Nb$_2$VTaS$_8$, two-dimensional structure, ε$_{biax}$ = -2.4% in plane | WC | density of states within about 0.2 eV of the Fermi energy: 0.571 states/eV per atom | largest atomic spin magnetic moment: 0.671 Bohr magnetons
In$_2$CuAgPt$_4$ in P4/mmm, uniaxial strain ε = -3% along [110] | LDA | density of states within about 0.2 eV of the Fermi energy: 0.246 states/eV per atom | E$_{strain}$: 10.56 meV atom⁻¹ | tension-positive uniaxial stress: -7.568 GPa
VNb$_3$C$_2$N$_2$ in R3m, cell parameters taken from Hf$_3$VC$_2$N$_2$ | PBEsol | density of states within about 0.2 eV of the Fermi energy: 0.516 states/eV per atom
MoZrS4 in Cmmm, at 3 GPa | GFN1-xTB (tight binding) | density of states within about 0.2 eV of the Fermi energy: 1.166 states/eV per atom
Al$_2$CuPt in P2/m, +1.5% (001) biaxial strain | PW91 | density of states within about 0.2 eV of the Fermi energy: 0.331 states/eV per atom | ⟨v$_F$⟩: 7.282 10⁵ m/s
MnZn$_2$Si in Fm$\bar{3}$m, P = 12 GPa | LDA (remark: doubtful) | density of states within about 0.2 eV of the Fermi energy: 1.028 states/eV per atom | ⟨v$_F$⟩: 2.613 10⁵ m/s
Mo$_2$WTa in P2/m | PBE | density of states within about 0.2 eV of the Fermi energy: 0.413 states/eV per atom | ⟨v$_F$⟩: 7.331 10⁵ m/s
AlGa$_3$N$_2$P$_2$ in Cm, uniaxial strain ε = -2.4% along [010] | LDA | density of states within about 0.2 eV of the Fermi energy: 0.056 states/eV per atom | E$_{strain}$: 5.227 meV atom⁻¹ | tension-positive uniaxial stress: -4.386 GPa
Nd₂NiO₄ in I4/mmm, external pressure of 3 GPa | PBE (remark: not the ground state; doubtful) | density of states within about 0.2 eV of the Fermi energy: 0.509 states/eV per atom | spin polarisation in the vicinity of the Fermi level: 48.76 %
Pb2SbTaO6 in P4/mmm | PW91 | density of states within about 0.2 eV of the Fermi energy: 0.179 states/eV per atom
Mo$_3$Se$_4$Te$_2$ in P$\bar{3}$m1 | PBE (remark: doubtful) | density of states within about 0.2 eV of the Fermi energy: 0.309 states/eV per atom
TiSi (titanium monosilicide) in Cmmm, +1.5% strain along the [001] axis, no transverse cell relaxation | PBE | density of states within about 0.2 eV of the Fermi energy: 0.595 states/eV per atom | E$_{strain}$: 2.246 meV atom⁻¹ | tension-positive uniaxial stress: 3.474 GPa
BaHg2P2 in I4/mmm | LDA | density of states within about 0.2 eV of the Fermi energy: 0.370 states/eV per atom
Sn$_2$CdCa in P4/mmm, +2.4% (001) biaxial strain, out-of-plane dimension fixed | PBE+SOC | density of states within about 0.2 eV of the Fermi energy: 0.428 states/eV per atom
fluorite-type magnesium hydride | LDA | density of states within about 0.2 eV of the Fermi energy: 0.088 states/eV per atom
rock-salt indium monoselenide | PBE+D3(BJ) | density of states within about 0.2 eV of the Fermi energy: 0.491 states/eV per atom | ⟨v$_F$⟩: 8.534 10⁵ m/s | relative energy vs. the P63/mmc polymorph: 22.25 meV atom⁻¹
Mn$_2$CaPAs in I4mm | PBEsol | density of states within about 0.2 eV of the Fermi energy: 0.607 states/eV per atom | spin polarisation in the vicinity of the Fermi level: -28.81 % | largest atomic spin magnetic moment: 1.559 Bohr magnetons
NaLi$_3$ in Fm$\bar{3}$m | PBEsol | density of states within about 0.2 eV of the Fermi energy: 0.466 states/eV per atom | ⟨v$_F$⟩: 8.196 10⁵ m/s | Voigt–Reuss–Hill shear modulus: 3.79 GPa | E$_{VRH}$: 10.27 GPa | elastic constant C$_{11}$: 13.03 GPa | elastic constant C$_{12}$: 11.48 GPa
fcc Ir in Fm-3m | PBE | density of states within about 0.2 eV of the Fermi energy: 0.973 states/eV per atom | ⟨v$_F$⟩: 7.545 10⁵ m/s | Voigt–Reuss–Hill shear modulus: 222.2 GPa | E$_{VRH}$: 549.4 GPa | elastic constant C$_{11}$: 584.9 GPa | elastic constant C$_{12}$: 228.6 GPa; vs experiment: shear modulus = 209.9 GPa, Young's modulus = 530 GPa (fcc, 298 K, annealed), C11 = 580 GPa (single crystal, 300 K), C12 = 242 GPa (single crystal, 300 K)
Os$_4$CdB$_4$Pb in Cmmm, cell parameters taken from Fe$_4$CdB$_4$Pb | PBE | density of states within about 0.2 eV of the Fermi energy: 0.385 states/eV per atom
Sn$_4$CdSSe$_4$ in Imm2, cell parameters taken from CdZn$_4$SSe$_4$ | PBEsol | density of states within about 0.2 eV of the Fermi energy: 0.320 states/eV per atom
AlCuPt in P3m1, cell parameters taken from CoCuAl | PBE | density of states within about 0.2 eV of the Fermi energy: 0.454 states/eV per atom
Pb2GeSn in P3m1 | PBE | density of states within about 0.2 eV of the Fermi energy: 0.413 states/eV per atom
Ag in Fm-3m, -3% uniaxial strain along [110] | PBEsol | density of states within about 0.2 eV of the Fermi energy: 0.261 states/eV per atom | ⟨v$_F$⟩: 14.19 10⁵ m/s | tension-positive uniaxial stress: -4.116 GPa
ZnGeN$_2$ (zinc germanium nitride) in P$\bar{6}$m2 | rVV10 | density of states within about 0.2 eV of the Fermi energy: 0.467 states/eV per atom | ⟨v$_F$⟩: 3.244 10⁵ m/s
NbSe$_2$ (niobium diselenide), two-dimensional structure, uniaxial Δa/a$_0$ = +3%, with a the shortest lattice vector | GFN1-xTB (tight binding) | density of states within about 0.2 eV of the Fermi energy: 1.232 states/eV per atom | E$_{strain}$: 1.905 meV atom⁻¹ | 2D uniaxial stress σ (positive in tension): 0.788 N/m
cubic double perovskite barium iron molybdate, P = 3 GPa | PBE | density of states within about 0.2 eV of the Fermi energy: 0.207 states/eV per atom | spin polarisation in the vicinity of the Fermi level: -100 % | largest atomic spin magnetic moment: 3.708 Bohr magnetons; vs experiment: Ba2FeMoO6 (Fm-3m): ordered moment = 4.1 μB (for Fe, give or take 0.1, at 10 K, by neutron diffraction, on a powder)
Cu$_2$O (cuprous oxide) in Fm$\bar{3}$m | r2SCAN | density of states within about 0.2 eV of the Fermi energy: 0.774 states/eV per atom | ⟨v$_F$⟩: 1.260 10⁵ m/s
B2 CoAl in Pm-3m, at 6 GPa | LDA | density of states within about 0.2 eV of the Fermi energy: 0.387 states/eV per atom | ⟨v$_F$⟩: 3.079 10⁵ m/s
NiMoSi in F$\bar{4}$3m, cell parameters taken from NbNiSi | PBE | density of states within about 0.2 eV of the Fermi energy: 0.840 states/eV per atom | ⟨v$_F$⟩: 1.877 10⁵ m/s | spin polarisation in the vicinity of the Fermi level: 27.18 % | largest atomic spin magnetic moment: 1.128 Bohr magnetons
Ga in I-43d, +0.5% biaxial strain in the (111) plane | LAK | density of states within about 0.2 eV of the Fermi energy: 0.356 states/eV per atom
Sn5C3Ge2 in R3m | LDA | density of states within about 0.2 eV of the Fermi energy: 0.246 states/eV per atom